In experiments on TiO2 (P42/mnm) at ambient pressure, the volume is 10.40 Å³/atom (diffraction). When titanium(IV) oxide-B (pressurized to 6 GPa) is calculated with GGA-PBE, the cell volume per atom is 11.8 Å^3/atom.
We ran SevenNet-0 (machine-learned potential) on Co2ZrSi6 (I4/mmm) and found that its cell volume per atom is 15.0 Å^3/atom.